Within hybrid DFT (HSE06), Ba2SeH2 [P-3m1] (at 8 GPa) is found to have a volume of 22.9 Å3/atom.
Within DFT-PBEsol, Cu2InGaSe2S2 [#42] is found to have a volume of 21.0 Å3/atom.
Al4N3P [P3m1] was studied in MACE-MPA-0 (machine-learned potential), where its volume equals 12.8 Å3/atom.
Within hybrid DFT (HSE06), Pb3SrTa2O9 [#176] is found to have a volume of 16.0 Å3/atom.
SiGe9 [#119] ([110] axis strained uniaxially by +1.6%) was studied in Tersoff (force field), where its volume equals 22.5 Å3/atom.
Si4C3Ge [#215] ((001) biaxial strain, ε = +3%) was studied in MACE-MPA-0 (machine-learned potential), where its volume equals 13.1 Å3/atom.
Sc3In2GaN6 [P3m1] was studied in HISS, where its volume equals 14.0 Å3/atom.
Within PET-MAD-S 1.6 (machine-learned potential), Zn3HgSe4 [#38] is found to have a volume of 25.7 Å3/atom.
When unstrained SrCO3 (Pnma) is measured, the volume is 12.76 Å³/atom (diffraction). Within DFT-PBEsol, SrCO3 [#160] ([1-100] axis strained uniaxially by -1%) is found to have a volume of 12.6 Å3/atom.
Ti6Ga2C [#123] was studied in DFT (r2SCAN), where its volume equals 15.1 Å3/atom.
Within AM05, MgCd2Hg2Se5 [#160] is found to have a volume of 28.4 Å3/atom.
CsCuSe [Cmcm] was studied in PBE0+SOC, where its volume equals 37.7 Å3/atom.
In experiments on unstrained ScVO4 (I41/amd), the volume is 11.79 Å³/atom (296 K, diffraction). Within PET-OMat-S (machine-learned potential), scheelite-type ScVO4 ((001) biaxial strain, ε = -1.5%) is found to have a volume of 10.7 Å3/atom.
Within r²SCAN+D3(BJ)-ATM, Ca2CdWO6 [#146] is found to have a volume of 13.0 Å3/atom.
Mg2Hg2Zn3Te7 [R3m] was studied in hybrid DFT (HSE06), where its volume equals 32.2 Å3/atom.
Ca3ZnO4 [#139] was studied in DFT-PBEsol, where its volume equals 12.6 Å3/atom.
Within DFT (LDA), Ag2CuAl [#99] is found to have a volume of 14.4 Å3/atom.
Within DFT (r2SCAN), Hf2TiCN [#160] is found to have a volume of 13.5 Å3/atom.
Zr3AuN [#221] was studied in MACE-MPA-0 (machine-learned potential), where its volume equals 17.6 Å3/atom.
Within N12, Mg3ZnO4 [Pm-3m] (-1% biaxial strain in the (001) plane) is found to have a volume of 9.1 Å3/atom.
In the lab, ZnO (P63mc) shows a volume of 11.90 Å³/atom (298 K, diffraction). ZnO [R3m] was studied in DFT-PBEsol, where its volume equals 11.8 Å3/atom.
Within optB88-vdW, Ba2RuH6 [#225] is found to have a volume of 14.3 Å3/atom.
Hf2SiN [#194] was studied in TM, where its volume equals 14.5 Å3/atom.
Ca2HgZnSe4 [#160] was studied in DFT (r2SCAN), where its volume equals 30.3 Å3/atom.
Within DFT (r2SCAN), Ba3SrO3 [#160] is found to have a volume of 30.4 Å3/atom.
AgSn2 [#225] ((111) biaxial strain, ε = +1.6%) was studied in hybrid DFT (HSE06), where its volume equals 25.6 Å3/atom.
Within DFT (LDA), Ga4B2As3Sb3 [#156] ((0001) biaxial strain, ε = +1.5%) is found to have a volume of 22.4 Å3/atom.
Y6Al2CrN3 [C2/m] was studied in DFT (r2SCAN) (remark: not the ground state), where its volume equals 20.2 Å3/atom.
In experiments on RuAl (Pm-3m), the volume is 13.39 Å³/atom (diffraction). RuAl [#123] was studied in DFT (LDA), where its volume equals 12.9 Å3/atom.
Within r²SCAN+rVV10+SOC, Pb3Bi2Te6 [#166] is found to have a volume of 34.4 Å3/atom.
Within r²SCAN+rVV10, BaSrGe4Sb4 [#10] is found to have a volume of 29.0 Å3/atom.
Within PET-OMAD-S (machine-learned potential), Ta3W4Ru [#25] is found to have a volume of 16.4 Å3/atom.